crystal	symmetry	theory	result	observed
rhombohedral KNbO3	R3m	PBEsol	ρ$_{calc}$ 4.668 g/cm^3; average nearest-neighbor distance ⟨d$_{NN}$⟩ 2.070 Å; cell length a 5.653 Å; c-axis lattice parameter 6.942 Å; minimum distance from Nb to any other atom 1.900 Å	KNbO3 (orthorhombic, Amm2): density 4.617 g/cm³
Ga4TeSeS2	Fmm2	r2SCAN	ρ$_{calc}$ 4.632 g/cm^3; average nearest-neighbor distance ⟨d$_{NN}$⟩ 2.531 Å; cell length a 6.249 Å; lattice parameter b 10.94 Å; c-axis lattice parameter 11.53 Å; average first-shell bond length around the Ga site 3.029 Å	-
Sn$_{2}$ZrSr$_{3}$O$_{9}$	Cmmm	r2SCAN	ρ$_{calc}$ 5.928 g/cm^3; average nearest-neighbor distance ⟨d$_{NN}$⟩ 2.198 Å; cell length a 5.782 Å; lattice parameter b 17.35 Å; c-axis lattice parameter 4.108 Å; average Sr-site bond length (12 nearest neighbors) 2.896 Å	-
rutile HfO2	P42/mnm	PBEsol	ρ$_{calc}$ 9.446 g/cm^3; average nearest-neighbor distance ⟨d$_{NN}$⟩ 2.076 Å; cell length a 4.809 Å; c-axis lattice parameter 3.200 Å; average Hf-site bond length (6 nearest neighbors) 2.077 Å	HfO2 (phase not stated): density 10.108 g/cm³ (X-ray diffraction)
Zn$_{4}$CuO$_{5}$	R3m	PBE	ρ$_{calc}$ 5.485 g/cm^3; average nearest-neighbor distance ⟨d$_{NN}$⟩ 1.990 Å; cell length a 3.263 Å; c-axis lattice parameter 39.90 Å; average Cu-site bond length (4 nearest neighbors) 1.989 Å	-
Be$_{4}$Te$_{3}$Se	P$\bar{4}$3m	r2SCAN	ρ$_{calc}$ 4.855 g/cm^3; average nearest-neighbor distance ⟨d$_{NN}$⟩ 2.350 Å; cell length a 5.543 Å; average Be-site bond length (4 nearest neighbors) 2.401 Å	-
InBP2	P-4m2	r2SCAN	ρ$_{calc}$ 4.366 g/cm^3; average nearest-neighbor distance ⟨d$_{NN}$⟩ 2.223 Å; cell length a 3.593 Å; c-axis lattice parameter 11.05 Å; average B-site bond length (4 nearest neighbors) 2.087 Å	-
Hg$_{4}$ZnS$_{5}$	I$\bar{4}$m2	PBEsol	ρ$_{calc}$ 7.111 g/cm^3; average nearest-neighbor distance ⟨d$_{NN}$⟩ 2.482 Å; cell length a 4.060 Å; c-axis lattice parameter 29.13 Å; average Zn-site bond length (4 nearest neighbors) 2.358 Å	-
Hf$_{3}$Ti$_{2}$Zr$_{2}$Si$_{5}$	C2	r2SCAN	ρ$_{calc}$ 7.492 g/cm^3; average nearest-neighbor distance ⟨d$_{NN}$⟩ 2.723 Å; cell length a 9.537 Å; lattice parameter b 8.527 Å; c-axis lattice parameter 5.201 Å; ∠(a, c) of the conventional cell 90.82 °	-
AlPtTa$_{3}$Nb$_{3}$	R3	r2SCAN	ρ$_{calc}$ 12.52 g/cm^3; average nearest-neighbor distance ⟨d$_{NN}$⟩ 2.651 Å; cell length a 7.317 Å; c-axis lattice parameter 8.958 Å; average Ta-site bond length (14 nearest neighbors) 3.005 Å	-
CdTe	P63/mmc	PBEsol	ρ$_{calc}$ 7.274 g/cm^3; average nearest-neighbor distance ⟨d$_{NN}$⟩ 3.014 Å; cell length a 4.246 Å; c-axis lattice parameter 7.018 Å; average Cd-site bond length (8 nearest neighbors) 3.138 Å	CdTe (F-43m): density 5.86 g/cm³ (300 K)
Mg$_{3}$P$_{2}$	Pn$\bar{3}$m	r2SCAN	ρ$_{calc}$ 2.082 g/cm^3; average nearest-neighbor distance ⟨d$_{NN}$⟩ 2.595 Å; cell length a 5.992 Å; average Mg-site bond length (4 nearest neighbors) 2.595 Å	a = 5.92 Å (diffraction); Mg3P2 (Ia-3): density 2.1 g/cm³
TiIn$_{2}$ZnN$_{4}$	P$\bar{6}$m2	PBEsol	ρ$_{calc}$ 6.299 g/cm^3; average nearest-neighbor distance ⟨d$_{NN}$⟩ 2.050 Å; cell length a 3.466 Å; c-axis lattice parameter 10.11 Å; average Zn-site bond length (3 nearest neighbors) 2.001 Å	-
Ni$_{3}$CuFe$_{8}$	P$\bar{3}$m1	PBEsol	ρ$_{calc}$ 8.591 g/cm^3; average nearest-neighbor distance ⟨d$_{NN}$⟩ 2.481 Å; cell length a 2.482 Å; c-axis lattice parameter 24.86 Å; average Cu-site bond length (12 nearest neighbors) 2.516 Å	-
GeZrN$_{2}$	P$\bar{6}$m2	PBEsol	ρ$_{calc}$ 6.463 g/cm^3; cell length a 3.138 Å; c-axis lattice parameter 5.779 Å; average Ge-site bond length (6 nearest neighbors) 2.413 Å	-
ZnNiCo$_{2}$	P4/mmm	PBEsol	ρ$_{calc}$ 9.149 g/cm^3; average nearest-neighbor distance ⟨d$_{NN}$⟩ 2.453 Å; cell length a 2.482 Å; c-axis lattice parameter 7.129 Å; average Co-site bond length (14 nearest neighbors) 2.632 Å	-